DFT results

| Formula | Space group | Case | Theory | Remark | Result | observed |
|---|---|---|---|---|---|---|
| ordered Mg0.25Cd0.5Zn0.25S | R3m | - | DFT (PBEsol) | - | mean electron effective mass 0.17 electron masses | - |
| Pt2 Sr1 Ti2 | I4/mmm | - | DFT (PBEsol) | - | volume 20.4 Å³ per atom | - |
| Cu1 S7 Sn1 Y3 | P63 | (0001) in-plane biaxial strain of +1% | DFT (r2SCAN) | - | lowest optical phonon at the zone centre (negative if imaginary) 49.04 cm⁻¹; mean electronic relative permittivity 7.038; long-wavelength refractive index (mean over directions) 2.653 | - |
| L12 VIr3 | - | uniaxially strained by +3% along [001] | hybrid DFT (HSE06) | doubtful | energy relative to the unstrained cell 17.34 meV/atom | - |
| C1 Mg2 N1 V4 | P-3m1 | - | DFT (PBEsol) | - | elastic constant C33 231.1 GPa; elastic constant C44 78.71 GPa; Poisson's ratio (Hill average) 0.201; longitudinal speed of sound in a polycrystal 7.584 km/s; transverse speed of sound in a polycrystal 4.639 km/s; elastic Debye temperature 651.8 K | - |
| PdAuIn2 | P4/mmm | - | MGGAC | - | density of states within about 0.2 eV of the Fermi level 0.260 states/eV per atom; mean Fermi velocity 10.68 10⁵ m/s | - |
| ZrNi6Al | P4/mmm | - | HISS | - | volume 11.7 Å³ per atom | - |
| wurtzite Si0.5Ge0.5 | P63mc | - | DFT (LDA) | - | volume 20.9 Å³ per atom | - |
| C1 Ge3 | P-3m1 | - | DFT (PBEsol) | without LO-TO splitting | highest zone-center phonon frequency 897 cm⁻¹ | - |
| Bi1 In2 O8 Sb1 | Immm | - | DFT (r2SCAN) | without LO-TO splitting | highest zone-center phonon frequency 727 cm⁻¹ | - |
| Co4 Sc1 Ti1 | F-43m | - | PET-OMat-S (machine-learned potential) | - | volume 12.9 Å³ per atom | - |
| Al1 Hf4 | I4/m | - | HISS | without LO-TO splitting | highest zone-center phonon frequency 240 cm⁻¹ | - |
| ordered AlSeBr0.25Cl0.25I0.5 | P1 | - | PBEsol+D3(BJ) | doubtful: it includes the strain energy of another functional's geometry | formation energy -0.96 eV per atom | - |
| Ag1 Bi1 F4 | I41/amd | (001) in-plane biaxial strain of +1.6% | DFT (PBEsol) | - | volume 15.3 Å³ per atom | - |
| As1 Au1 Cu2 Se4 | I-42m | - | DFT (PBEsol) | - | bulk modulus 70 GPa | - |
| Ba1 Bi1 O3 | R3 | - | hybrid DFT (HSE06) | - | volume 18.1 Å³ per atom | Ba1 Bi1 O3 (C2/m): volume 16.51 Å³/atom (diffraction) |
| TaTe4 | P4/mcc | - | vdW-DF3-opt1 | - | volume 29.0 Å³ per atom | TaTe4 (P4cc): volume 28.89 Å³/atom (diffraction) |
| Au3 Cu4 In1 Sn4 | I-42m | - | SevenNet-0 (machine-learned potential) | - | shear modulus (Hill average) 12.24 GPa; Young's modulus (Hill average) 34.91 GPa; highest zone-centre vibration of the computed cell 184.2 cm⁻¹; energy of mixing from CuInSn and CuAuSn in the P42/mmc structure 12.33 meV/atom; Poisson's ratio (Hill average) 0.426; longitudinal speed of sound in a polycrystal 3.120 km/s | - |
| Lu2Ga2SiGe3O14 | C2/m | - | SevenNet-0 (machine-learned potential) | - | volume 10.2 Å³ per atom | - |
| N2 Sc3 Sn2 Ti1 | P3m1 | - | DFT (r2SCAN) | - | formation energy -1.35 eV per atom | - |
| HfZrO4 | Cmmm | at 6 GPa | DFT (r2SCAN) | - | volume 12.3 Å³ per atom | - |
| ordered Zr0.5Ti1.5C | Pm | - | DFT (r2SCAN) | - | resistivity at 300 K 38.0 μΩ cm | - |
| Al2 Mo1 Ti1 | P4/mmm | - | HISS | - | density of states within about 0.2 eV of the Fermi level 0.447 states/eV per atom; mean Fermi velocity 4.842 10⁵ m/s | - |
| CsLiTeO4 | F-43m | - | AM05 | - | mean electron effective mass 0.78 electron masses | - |